DFT results

crystal; symmetry; experimental value; theory; result
Pt4O4Se3S; P3m1; -; rVV10; "mass density 9.896 g/cm^3; average nearest-neighbor distance 2.293 angstrom; a-axis lattice constant 6.978 angstrom; c lattice constant 4.430 angstrom; mean Se–neighbor distance (3 nearest neighbors) 2.439 angstrom; mean S–neighbor distance (3 nearest neighbors) 2.309 angstrom"
LaLuY₂O₆; P3m1; -; DFT (PBE); "mass density 6.877 g/cm^3; average nearest-neighbor distance 2.305 angstrom; a-axis lattice constant 3.718 angstrom; c lattice constant 11.86 angstrom; mean La–neighbor distance (7 nearest neighbors) 2.486 angstrom; mean Lu–neighbor distance (7 nearest neighbors) 2.359 angstrom"
ordered BeI₀.₅Br₁.₅; Cm; -; PBE+D3(BJ); "mass density 3.724 g/cm^3; average nearest-neighbor distance 2.226 angstrom; a-axis lattice constant 12.09 angstrom; b lattice parameter 5.605 angstrom; c lattice constant 5.667 angstrom; interaxial angle β in the conventional cell 116.8 degrees"
NaTi₂O₄; Fd-3m; -; DFT (PBEsol); "mass density 3.797 g/cm^3; average nearest-neighbor distance 2.026 angstrom; a-axis lattice constant 8.615 angstrom; mean Na–neighbor distance (4 nearest neighbors) 2.141 angstrom"
Cu3Au-type Cu₃Pd; -; a = 3.65 Å (L1_2); DFT (PBE); "mass density 9.571 g/cm^3; average nearest-neighbor distance 2.631 angstrom; a-axis lattice constant 3.721 angstrom; mean Pd–neighbor distance (12 nearest neighbors) 2.631 angstrom; mean Cu–neighbor distance (12 nearest neighbors) 2.631 angstrom"
pyrite-type PdS₂; Pa-3; PdS2 (Pbca): density = 4.91 g/cm³; DFT (PBE); "mass density 5.369 g/cm^3; average nearest-neighbor distance 2.206 angstrom; a-axis lattice constant 5.953 angstrom; mean S–neighbor distance (4 nearest neighbors) 2.407 angstrom"
ordered Ta₁.₅Nb₁.₅W; Pmmm; -; DFT (r2SCAN); "mass density 14.19 g/cm^3; average nearest-neighbor distance 2.818 angstrom; a-axis lattice constant 3.261 angstrom; b lattice parameter 4.615 angstrom; c lattice constant 9.248 angstrom; mean W–neighbor distance (8 nearest neighbors) 2.827 angstrom"
MgCdZn2Se4; Pm; -; DFT (PBE); "mass density 4.670 g/cm^3; average nearest-neighbor distance 2.524 angstrom; mean Cd–neighbor distance (4 nearest neighbors) 2.651 angstrom; mean Mg–neighbor distance (4 nearest neighbors) 2.569 angstrom"
InGaAlSb3; Pm; -; DFT (r2SCAN); "mass density 5.133 g/cm^3; average nearest-neighbor distance 2.691 angstrom; a-axis lattice constant 7.704 angstrom; b lattice parameter 4.448 angstrom; c lattice constant 10.89 angstrom; interaxial angle β in the conventional cell 90.01 degrees"
ordered Al₀.₅Ga₀.₅BN₂; Amm2; -; DFT (PBEsol); "mass density 4.409 g/cm^3; average nearest-neighbor distance 1.692 angstrom; a-axis lattice constant 2.805 angstrom; b lattice parameter 5.604 angstrom; c lattice constant 8.353 angstrom; mean B–neighbor distance (4 nearest neighbors) 1.640 angstrom"
Zr₂CN; P4/mmm; -; DFT (PBEsol); "mass density 7.061 g/cm^3; average nearest-neighbor distance 2.303 angstrom; mean N–neighbor distance (6 nearest neighbors) 2.306 angstrom; mean C–neighbor distance (6 nearest neighbors) 2.306 angstrom"
ScAlO₃; R3c; ScAlO3 (perovskite, Pnma): density = 4.28 g/cm³; DFT (LDA); "mass density 4.193 g/cm^3; average nearest-neighbor distance 1.898 angstrom; a-axis lattice constant 5.031 angstrom; c lattice constant 13.00 angstrom; mean Sc–neighbor distance (6 nearest neighbors) 2.111 angstrom"
HfZrTiMoSi₈; P2; -; DFT (PBE); "mass density 5.854 g/cm^3; average nearest-neighbor distance 2.561 angstrom; a-axis lattice constant 6.069 angstrom; b lattice parameter 4.903 angstrom; c lattice constant 6.088 angstrom; interaxial angle β in the conventional cell 92.10 degrees"
ThS₃; P2₁/m; -; r2SCAN+D3(BJ); "mass density 5.324 g/cm^3; average nearest-neighbor distance 2.468 angstrom; a-axis lattice constant 5.463 angstrom; b lattice parameter 4.159 angstrom; c lattice constant 9.083 angstrom; interaxial angle β in the conventional cell 97.24 degrees"
ordered Zn₀.₅Cd₀.₅Se₀.₅Te₀.₅; Cm; -; DFT (PBEsol); "mass density 5.713 g/cm^3; average nearest-neighbor distance 2.552 angstrom; a-axis lattice constant 7.411 angstrom; b lattice parameter 12.85 angstrom; c lattice constant 7.040 angstrom; interaxial angle β in the conventional cell 90.04 degrees"
ordered YSc₁.₅AlIn₀.₅N₄; Pmm2; -; DFT (PBE); "mass density 5.185 g/cm^3; average nearest-neighbor distance 2.201 angstrom; a-axis lattice constant 3.187 angstrom; b lattice parameter 4.661 angstrom; c lattice constant 12.80 angstrom; mean In–neighbor distance (6 nearest neighbors) 2.338 angstrom"
WNbGeSi₃; Pm; -; DFT (PBEsol); "mass density 8.400 g/cm^3; average nearest-neighbor distance 2.635 angstrom; a-axis lattice constant 6.511 angstrom; b lattice parameter 3.254 angstrom; c lattice constant 8.094 angstrom; interaxial angle β in the conventional cell 90.00 degrees"
Al2Ga2PAs2Sb; Cm; -; DFT (PBEsol); "mass density 4.372 g/cm^3; average nearest-neighbor distance 2.432 angstrom; a-axis lattice constant 13.44 angstrom; b lattice parameter 4.053 angstrom; c lattice constant 7.022 angstrom; interaxial angle β in the conventional cell 99.98 degrees"
PtAu; P4/mmm; -; DFT (r2SCAN); "mass density 19.94 g/cm^3; average nearest-neighbor distance 2.827 angstrom; mean Pt–neighbor distance (12 nearest neighbors) 2.848 angstrom; mean Au–neighbor distance (12 nearest neighbors) 2.848 angstrom"
ZrGe₂Si₃N₈; Pm; -; DFT (PBEsol); "mass density 4.230 g/cm^3; average nearest-neighbor distance 1.780 angstrom; a-axis lattice constant 7.985 angstrom; b lattice parameter 3.039 angstrom; c lattice constant 8.012 angstrom; interaxial angle β in the conventional cell 119.1 degrees"
Mg₃Cd₃Se₅S; P31m; -; DFT (PBE); "mass density 4.188 g/cm^3; average nearest-neighbor distance 2.579 angstrom; a-axis lattice constant 7.421 angstrom; c lattice constant 6.959 angstrom; mean S–neighbor distance (4 nearest neighbors) 2.517 angstrom; mean Se–neighbor distance (4 nearest neighbors) 2.642 angstrom"
Cd2P3Cl; C2/c; a = 7.988, b = 8.988, c = 7.555 Å (on the paper's own axes); DFT (PBEsol); "mass density 4.453 g/cm^3; average nearest-neighbor distance 2.379 angstrom; a-axis lattice constant 7.964 angstrom; b lattice parameter 8.971 angstrom; c lattice constant 7.511 angstrom; interaxial angle β in the conventional cell 101.0 degrees"
ZrSn₃Se₂S₆; C2/m; -; r2SCAN+D3(BJ); "mass density 4.630 g/cm^3; average nearest-neighbor distance 2.592 angstrom; a-axis lattice constant 12.83 angstrom; b lattice parameter 7.402 angstrom; c lattice constant 6.025 angstrom; interaxial angle β in the conventional cell 90.57 degrees"
ordered Mg₀.₅Zn₀.₅Ga₀.₅Al₁.₅O₄; R3m; -; DFT (PBEsol); "mass density 4.490 g/cm^3; average nearest-neighbor distance 1.931 angstrom; a-axis lattice constant 5.754 angstrom; c lattice constant 14.26 angstrom; mean Zn–neighbor distance (4 nearest neighbors) 1.957 angstrom; mean Mg–neighbor distance (4 nearest neighbors) 1.952 angstrom"